{"compound": "(11-20) Sn2SSe surface", "space_group": "R-3m, rhombohedral", "system": "8.4 Å film", "method": "HSE06", "calculated electronic band gap [eV]": 1.5}
{"compound": "WNbTe3S", "system": "free-standing 2D crystal", "method": "WC", "remark": "doubtful: it includes the strain energy of another functional's geometry", "enthalpy of mixing from the two-dimensional end members NbWS4 and NbWTe4 of the same structure type [meV/atom]": 20.37}
{"compound": "Hf2Zr2N3", "space_group": "R3m", "system": "(11-20) surface, 8.1 Å film", "method": "PBE", "DOS near EF (about ±0.2 eV) [states/eV per atom]": 0.598}
{"compound": "BiSbBr6", "system": "sheet", "method": "HSE06", "calculated electronic band gap [eV]": 3.3}
{"compound": "nickel oxide (NiO)", "space_group": "R-3m, rhombohedral", "method": "PW91", "highest spin moment of any atom [μ_B]": 1.333, "expt.": "ordered moment 1.8 μB (NaCl type, rhombohedrally distorted, for Ni)"}
{"compound": "(001) rock-salt tantalum carbide surface", "system": "4.5 Å film", "method": "MS2", "vacuum work function [eV]": 3.3, "expt.": "work function 4.3 eV ((001) face, experiment quoted from Aizawa)"}
{"compound": "Cu2InAl3", "space_group": "Fmm2", "system": "(110) surface, 4.3 Å film", "method": "PBEsol+D3(BJ)", "vacuum work function [eV]": 4.5}
{"compound": "Hf2PS2Cl", "system": "free-standing 2D crystal", "method": "PBEsol", "a-axis lattice constant [Å]": 3.627, "length of lattice vector b [Å]": 6.304, "average nearest-neighbour interatomic distance [Å]": 2.520, "separation of the outermost nuclei along the surface normal [Å]": 2.976, "mean nearest-neighbour (NN) distance of sulfur for a coordination number of 3 [Å]": 2.524}
{"compound": "Al2CS", "space_group": "R3m", "system": "(11-20) surface, 8.7 Å film", "method": "HSE06@PBE", "calculated electronic band gap [eV]": 1.4}
{"compound": "Mg3ZnO4", "space_group": "Pm-3m", "system": "Al substituting for Zn, 1 in 4", "method": "PW91", "remark": "doubtful: it includes the strain energy of another functional's geometry", "substitution energy E_sub [eV]": -1.5}
{"compound": "AlCu2ScO4", "space_group": "P2/m, monoclinic", "system": "neutral scandium vacancy (VSc), 32-atom cell, from the pure elements", "method": "PET-OMat-S+D3(BJ) (machine-learned potential)", "formation enthalpy [eV]": 9.9}
{"compound": "(0001) Cu3InO2 surface", "space_group": "R-3m, rhombohedral", "system": "6.5 Å film", "method": "SevenNet-l3i5 (machine-learned potential)", "surface energy [J/m2]": 0.2}
{"compound": "germanium disulfide (GeS2)", "system": "free-standing 2D crystal", "method": "PBE", "VBM depth below vacuum [eV]": 5.7}
{"compound": "Ga2TeSe", "space_group": "P-3m1", "system": "sheet, 3 layers", "method": "PBE+D3(BJ)", "average nearest-neighbour interatomic distance [Å]": 2.513, "separation of the outermost nuclei along the surface normal [Å]": 21.17, "mean spacing of neighbouring layers [Å]": 8.131}
{"compound": "TiRu", "system": "film, in (110) orientation,, about 9 Å thick, with Al for the outermost Ti", "method": "PBEsol", "DOS near EF (about ±0.2 eV) [states/eV per atom]": 0.599}
{"compound": "HfZr2TiO8", "space_group": "I-4", "method": "mBJ", "calculated maximum gap around the Fermi energy [eV]": 4.352, "calculated gap between the highest occupied and lowest unoccupied levels [eV]": 4.352}
{"compound": "Ir2WMoO8", "space_group": "P-1, triclinic", "method": "PET-OMat-S (machine-learned potential)", "aggregate shear-wave velocity VS [km/s]": 3.012, "Debye temperature ΘD from the average sound velocity [K]": 445.4}
{"compound": "(10-10) B4 magnesium oxide surface", "system": "5.7 Å film", "method": "rigid-ion Morse (force field)", "surface energy [J/m2]": 1.2, "expt.": "MgO (phase not stated): surface energy 1.2 J/m² (single crystal, 77 K, approximate mean effective surface energy to initiate cleavage, pre-cracked and tested at -196 C, double-cantilever beam cleavage)"}
{"compound": "AlGa2NP2", "space_group": "Cm, monoclinic", "method": "PBE", "average electron effective mass [m_0]": 0.12}
{"compound": "yttrium oxide (Y2O3)", "space_group": "R-3c, rhombohedral", "system": "(0001)-oriented surface, 5.0 Å film", "method": "PBEsol", "surface energy [J/m2]": 1.4, "expt.": "Y2O3 (cubic, Ia-3): mean surface energy 1.66 J/m² (surface enthalpy)"}
{"compound": "beta-gallium(II) sulfide", "system": "free-standing 2D crystal, 2 layers", "method": "PBE+D3(BJ)", "VBM depth below vacuum [eV]": 5.9, "expt.": "GaS (P63/mmc): ionisation energy 6.5 eV (ultraviolet photoemission in ultrahigh vacuum)"}
{"compound": "thallium tetrafluoroaluminate (TlAlF4)", "space_group": "P4/mmm, tetragonal", "method": "GW (G0W0 from PBE)", "calculated electronic band gap [eV]": 6.9}
{"compound": "YSc2InN4", "space_group": "I-4m2", "system": "neutral Y vacancy, 32-atom cell", "method": "PBE", "mean outward relaxation of the nearest neighbours around the defect [Å]": 0.079, "displacement d_max of the most displaced host atom [Å]": 0.124}
{"compound": "(110) rock-salt hafnium carbide surface", "space_group": "Fm-3m, cubic", "system": "6.5 Å film", "method": "PBEsol", "vacuum work function [eV]": 3.3, "expt.": "HfC (Fm-3m): work function 3.4 eV"}